Simulation summary

Crystal & Space group & Case & Theory & Remark & Result & experiment \\
\hline
barium tetratitanate (BaTi4O9) & Pmmn, #59 & - & DFT-HSE06 & - & formation energy per atom -3.23 eV/atom & - \\
stannite Cu2CdGeTe4 & - & Cl interstitial & r²SCAN+rVV10, against HSE06's band edges & - & donor transition level below the conduction band minimum 0.21 eV; acceptor level position above Ev 0.64 eV; trap depth of the deepest defect level, relative to the nearest band edge 0.21 eV & - \\
RbAgHfTe3 & P21/m, #11 & (10-1) surface & r²SCAN+rVV10 & - & ionization potential (IP) 2.54 eV & - \\
Pd5B2 & C2/c, #15 & (100) surface & DFT-r2SCAN & - & surface energy γ 1.58 J m-2 & - \\
Co3OsO8 & Immm, #71 & - & DFT-r2SCAN & - & elastic shear modulus 137 GPa; E 352 GPa & - \\
Y4Cu4W7O29(SeO3) & P1, #1 & - & DFT-HSE06 & - & crystal density 7.02 g/cm^3; energy above the convex hull of competing phases 80 meV/atom & - \\
Cu2InSe2S & P-3m1, #164 & - & DFT-HSE06 & - & formation energy per atom -0.39 eV/atom & - \\
TlGe3SbTe5 & Cm, #8 & - & r²SCAN+rVV10 & - & elastic shear modulus 17 GPa; E 44 GPa & - \\
A15 Mo3Os & - & - & DFT-r2SCAN & - & elastic shear modulus 129 GPa; E 340 GPa & - \\
CaCoN & P42/mmc, #131 & - & DFT-r2SCAN & - & average volume per atom 14.9 Å³ per atom & - \\
chromium dinitride (CrN2) & P63/mmc, #194 & F interstitial & DFT-r2SCAN & - & F binding energy (one added atom) -4.75 eV; volume occupied by a single inserted F atom 15.7 Å^3; Δμ_tot of the cell upon incorporation of a single F atom 1 μB & - \\
GaAl2P3 & Cc, #9 & - & a search for surface states (r²SCAN) & may differ on a face or cut of like energy & calculated band gap of the surface at the semilocal level 1.40 eV & - \\
Pt3Bi2S2 & I213, #199 & - & r²SCANh & - & average volume per atom 21.7 Å³ per atom & volume 21.25 Å³/atom (diffraction) \\
BaTaO3 & Pm-3m & (100) surface & DFT-r2SCAN & - & surface energy γ 1.28 J m-2 & - \\
CuInCr4S8 & F-43m, #216 & - & DFT-HSE06 & - & calculated minimum direct band gap 1.84 eV & - \\
Hf8Si(CN2)15N2 & P1, #1 & - & r²SCANh & - & calculated bandgap 3.77 eV & - \\
barium selenate (BaSeO4) & I41/a, #88 & - & DFT-r2SCAN & - & formation energy per atom -1.85 eV/atom & BaSeO4 (Pnma): formation enthalpy -280 kcal/mol (298 K) \\
bismuth tantalate (BiTaO4) & Pnna, #52 & (001) surface & DFT-r2SCAN & - & surface energy γ 0.94 J m-2 & - \\
GaTi15O32 & P-4m2, #115 & - & DFT-PBEsol & - & net magnetic moment μ 0.00 μB per atom & - \\
Mn31TcN32 & I4/mmm, #139 & - & DFT-r2SCAN & - & average volume per atom 9.2 Å³ per atom & - \\
Nb3Ni2Si & Fd-3m, #227 & - & DFT-PBEsol & - & average volume per atom 14.2 Å³ per atom & - \\
InMo3Te3 & P63/m, #176 & (21-30) surface & r²SCAN+rVV10 & - & surface energy γ 0.32 J m-2 & - \\
chalcopyrite ZnSnAs2 & I-42d & - & HSEsol & - & formation energy per atom -0.25 eV/atom & formation enthalpy -58.6 kJ/mol \\
silver metasilicate (Ag2SiO3) & P212121, #19 & - & r²SCAN+rVV10 & - & average volume per atom 13.2 Å³ per atom & volume 13.35 Å³/atom (diffraction) \\
Y3AlSe6 & Cmc21 & (131) surface & r²SCAN+rVV10 & - & surface energy γ 0.73 J m-2 & - \\
NaSb(PO4)2 & R-3, #148 & - & r²SCAN+rVV10 & - & formation energy per atom -2.15 eV/atom & - \\
Sb4As3Se & Pm & - & r²SCAN+rVV10 & - & degree of elongation of the equilibrium particle shape 1.06; flatness of the minimum-surface-energy crystal shape 1.226; relative area of the most exposed facet family in the Wulff construction 34 %; weighted surface energy of the Wulff shape 0.34 J m-2; formation energy of a 5-nanometer particle 0.080 eV/atom; sphericity Ψ of the equilibrium particle shape 0.90 & - \\
Ni5B2 & C2/c & interstitial S & DFT-r2SCAN & - & Δμ_tot of the cell upon incorporation of a single S atom 0.00 μB & - \\
wurtzite gallium nitride & P63mc, #186 & - & r²SCAN+rVV10 & - & average volume per atom 11.3 Å³ per atom & volume 11.52 Å³/atom (diffraction) \\
Ag2HgGeTeSe3 & P1 & - & DFT-r2SCAN & - & average volume per atom 27.6 Å³ per atom & - \\
Sm6NpO12 & R-3, #148 & - & DFT-r2SCAN & - & crystal density 7.74 g/cm^3; energy above the convex hull of competing phases -94 meV/atom & - \\
Sr5Si2N6 & P212121, #19 & - & DD-r²SCANH with spin-orbit coupling & - & excess of the smallest direct bandgap over the fundamental bandgap at the DD-r2SCANH level 0.00 eV & - \\